Q: What does r²SCAN+U give for VP2O7 (Pbca)?
A: The volume is 13.1 Å³ per atom.
In the lab, VP2O7 (P21) shows a volume of 12.38 Å³/atom (diffraction).

Q: What does r2SCAN give for Y2MgMoO6 (P21/c)?
A: The bulk modulus is 173 GPa.